Computed values

GaAlAs2 in Cm, +1.6% uniaxial strain along [100]
functional: DFT-LDA
electron effective mass: 0.06 mₑ

Ag2CuSn in P3m1, at 10 GPa
functional: vdW-DF-C09
remark: doubtful
average Fermi velocity: 10.56 10⁵ m/s

Li2AuSn in F-43m, +2.4% biaxial strain in the (111) plane, other dimensions held
functional: PBEsol+D3(BJ)
DOS within ~0.2 eV of E_F: 0.265 states/eV per atom
average Fermi velocity: 10.12 10⁵ m/s

Ta2MoCd in Fm-3m
functional: PET-OMAD-S (machine-learned potential)
remark: without LO-TO splitting
ω_max(Γ): 195 cm-1

ordered AlAs0.25Sb0.75 in Cm, +1.5% biaxial strain in the (010) plane, other dimensions held
functional: DFT (PBE)
electron effective mass: 0.08 mₑ

As2S3 (diarsenic trisulfide), ultrathin sheet, +2% uniaxial strain in its plane, at right angles to a shortest lattice vector
functional: DFT (PBEsol)
electron affinity (EA): 3.4 eV

TiRh2Al in P4/mmm
functional: DFT-LDA
DOS within ~0.2 eV of E_F: 0.805 states/eV per atom
average Fermi velocity: 3.060 10⁵ m/s

SrHfBi2Sb2 in Aem2
functional: PET-MAD-S 1.6 (machine-learned potential)
E_f: -0.4 eV/atom

gamma-zirconium monohydride
functional: PET-OMat-S (machine-learned potential)
lowest q = 0 optical phonon frequency ν_opt (minus sign if imaginary): 150.3 cm-1

ordered Hf0.5Zr0.5O2 in Pmmn
functional: mBJ
calculated electronic band gap: 5.3 eV

tetragonal PbTiO3 in P4mm
functional: rVV10
remark: doubtful: it includes the strain energy of another functional's geometry
E_f: -2.5 eV/atom
experiment: formation enthalpy -1195 kJ/mol (298 K)

fluorite-type CoSi2 in Fm-3m
functional: SCAN
V/N: 12 Å³/atom
experiment: volume 12.87 Å³/atom (diffraction)

Ga5Al3N8 in Cm, -1.5% uniaxial strain along [001]
functional: GLLB-SC
hole effective mass (harmonic mean over directions): 0.585 mₑ

niccolite (nickel arsenide)
functional: DFT (PBEsol)
remark: without LO-TO splitting
ω_max(Γ): 298 cm-1

Hf2SSe3 in P3m1, +2% biaxial strain in the (0001) plane
functional: rev-vdW-DF2
elastic strain energy: 8.747 meV per atom
⟨σ_∥⟩ (tension positive): 2.771 GPa

Hf2TiN3 in I4/mmm
functional: DFT (PBEsol)
remark: doubtful
DOS within ~0.2 eV of E_F: 0.334 states/eV per atom